Calculated properties

With PBE, we obtain for Al1 La1 O3 (Imma, no. 74) (at p = 9 GPa) an average volume per atom of 10.7 Å³/atom. Measurements on Al1 La1 O3 (Pm-3m) at ambient pressure find a volume of 11.08 Å³/atom (diffraction).
With r²SCAN, we obtain for C1 N7 Nb8 (C2/m, no. 12) (-0.5% [100] uniaxial strain) an average volume per atom of 10.7 Å³/atom.
Calculations on Al3 In1 Sb4 (Amm2, no. 38) (+2% [001] uniaxial strain) with PET-OMAD-S (machine-learned potential) yield an average volume per atom of 30.6 Å³/atom.
Calculations on L12 MnNi3 (Pm-3m) with SevenNet-0 (machine-learned potential) yield an average volume per atom of 11.3 Å³/atom. Measurements on MnNi3 (Pm-3m) find a volume of 11.60 Å³/atom (diffraction).